First-principles data

Ni (space group Fm-3m, no. 225), (001)-oriented surface, d_slab = 8.7 Å by DFT (PBEsol) → DOS within ~0.2 eV of E_F 1.674 states/eV per atom, spin polarization near E_F -80.87 %, largest single-site spin moment (m_max) 0.788 Bohr magnetons
TiTaNbC₃ (space group I4mm, no. 107) by r2SCAN meta-GGA → atomic volume 10.9 A^3/atom
TaN (space group P-62m, no. 189) by PET-MAD-S 1.6 (machine-learned potential) → E_f -1.30 eV atom⁻¹; vs experiment: TaN (phase not stated): formation enthalpy = -243.3 kJ/mol (298 K)
CuPt (space group P4/mmm, no. 123), (110)-oriented surface, d_slab = 9.8 Å by DFT (PBE) → mean nearest-neighbour distance 2.649 Å, vertical distance between the film's topmost and bottommost nuclei 7.754 Å, smallest interatomic separation 2.636 Å
LiNbO3-type LiTaO₃, W-on-Ta substitution, 1-in-8 replacement by DFT (PBE) (remark: doubtful: it includes the strain energy of another functional's geometry) → substitutional energy 3.52 eV
Na₂Li₂TeSe (space group R3m, no. 160), (11-20)-oriented surface, d_slab = 9.4 Å by r2SCAN+D3(BJ) → electron affinity (EA) 1.82 eV
paratellurite (TeO₂), neutral missing Te atom, Te-rich environment, 24 atoms per supercell by r2SCAN meta-GGA → defect formation energy 5.57 eV
Hf₄ZrC₅ (space group C2/m, no. 12), (100)-oriented surface, d_slab = 18.9 Å by DFT (PBE) → DOS within ~0.2 eV of E_F 0.329 states/eV per atom
InGaAlN3 (space group P21), (001) surface, 9.8 Å film by DFT (PBEsol) → E_surf 2.02 J/m²
CuPt-ordered InAlP2 (space group R3m), (11-20) surface, 4.0 Å film by PBE0@PBE → calculated band gap 3.43 eV; vs experiment: In0.5Al0.5P (zincblende random alloy, F-43m): smallest direct gap = 2.6 eV (film, low-temperature optical absorption)
Cu₂CdSnO₄ (space group C2/m, no. 12) by DFT (PBEsol) → B_0 122 GPa
InSbTe₃, isolated sheet by r2SCAN meta-GGA → ionization potential (IP) 5.20 eV
KAuS (space group Cmcm, no. 63), (100)-oriented surface, d_slab = 12.5 Å by HSE06@PBE → calculated band gap 2.97 eV
NaScN₂I₂ (space group P4/mbm, no. 127), S-on-I substitution, doped with 25% sulfur by DFT (PBE) → DOS within ~0.4 eV of E_F 0.392 states/eV per atom
AlB2-type YB₂, (11-20)-oriented surface, d_slab = 8.2 Å by DFT (PBEsol) → work function φ 3.07 eV
chalcopyrite CuInSe₂, (110)-oriented surface, d_slab = 8.3 Å by DFT (PBE) → calculated minimum direct band gap 0.585 eV; vs experiment: bulk CuInSe2 (chalcopyrite, I-42d): band gap = 1.05 eV (direct)